First-principles data

Measurements on AlN (P63mc) find a volume of 10.43 Å³/atom (diffraction). rVV10 gives AlN (aluminum nitride) (P-6m2) a volume of 12.9 Å³/atom.
In experiments on NbSe2 (P63/mmc), the volume is 21.44 Å³/atom (diffraction). LDA gives NbSe2 (niobium selenide) (P63/mmc) a volume of 20.1 Å³/atom.
MACE-MPA-0 (machine-learned potential) predicts that SnPb3Se4 (tin lead selenide) (Pm-3m) has a volume of 29.6 Å³/atom.
PBE gives sulvanite-type Cu3TaS4 a volume of 21.5 Å³/atom.
Experiment gives HgS (F-43m) a volume of 25.05 Å³/atom (diffraction). MACE-MPA-0 (machine-learned potential) gives β-HgS (F-43m) a volume of 27.1 Å³/atom.
r2SCAN predicts that In5AlAs5P (Pmm2) has a volume of 27.0 Å³/atom.
PET-OMat-S (machine-learned potential) predicts that FeNiB2 (Pmc21) has a volume of 7.9 Å³/atom.
SevenNet-l3i5 (machine-learned potential) predicts that ZnHfO3 (R3c) has a volume of 11.9 Å³/atom.